Simulation summary

At the PET-OMat-S (machine-learned potential) level, Ga3Co4Ge (P4/mmm) (uniaxial strain ∥ [110]: +1%, transverse dimensions constant) (remark: without LO-TO splitting) shows a highest-frequency Γ mode without LO–TO splitting of 230 1/cm. At the r2SCAN meta-GGA level, Ni8MoCr (P4/m) shows a calculated band-gap energy of 0.00 eV. According to PET-OMat-S (machine-learned potential), LaNi2Ga2 (I4/mmm) (remark: without LO-TO splitting) has a highest-frequency Γ mode without LO–TO splitting of 229 1/cm. At the DFT (PBEsol) level, Ge8SiC (Imm2) shows a D(E) averaged from about 0.2 eV below to about 0.2 eV above EF of 0.105 states/eV per atom, a polycrystalline shear modulus in the Voigt-Reuss-Hill approximation of 50.56 GPa, a Hill-averaged Young's modulus of 125.5 GPa, a νH of 0.241, a calculated Vickers hardness (empirical relation) of 7.635 GPa and a longitudinal sound velocity vl (polycrystalline) of 5.372 km/s. According to CHGNet 0.3.0 (machine-learned potential), Cu3Au-type Ir3Ti (at 5 GPa) has a volume of 14.4 Å³ per atom. In experiments on Ir3Ti (Pm-3m) at ambient pressure, the volume is 14.36 Å³/atom (diffraction). At the MS0 level, Be4CsAs3 (P4/mmm) shows a reciprocal of the direction-averaged inverse hole effective mass of 0.275 mₑ. According to WC, B3 BeTe (+1.5% uniaxial strain parallel to [001]) has a calculated direct band gap of 3.511 eV. In the lab, unstrained BeTe (F-43m) shows a smallest direct gap of 4.1 eV (298 K). According to GFN1-xTB (tight binding), InN (F-43m) (+1.2% biaxial strain in the (001) plane) has a total energy per atom referenced to zero strain of 1.644 meV per atom and a direction-averaged in-plane stress σip (positive for tension) of 1.247 GPa. According to optB88-vdW, RuSrTeO6 (P312) (at 20 GPa) has a volume of 12.2 Å³ per atom. At the Tersoff (force field) level, 3C-SiC (F-43m) shows a volume of 9.8 Å³ per atom. Measurements on it find a volume of 10.35 Å³/atom (diffraction). At the r²SCAN+D3(BJ) level, ZnAgPO4 (I-4) (+1.6% biaxial strain parallel to (001), zero out-of-plane strain) shows a lowest Γ-point phonon frequency excluding acoustic modes (imaginary reported as negative) of 71.87 1/cm, an average electronic part of the relative permittivity of 2.889, a directionally averaged long-wavelength refractive index of 1.700 and a Δn (ne − no) of -0.016. According to r2SCAN meta-GGA, ordered Mg0.5Hg0.5O (C2/c) (remark: doubtful) has a reciprocal of the direction-averaged inverse hole effective mass of 1.099 mₑ.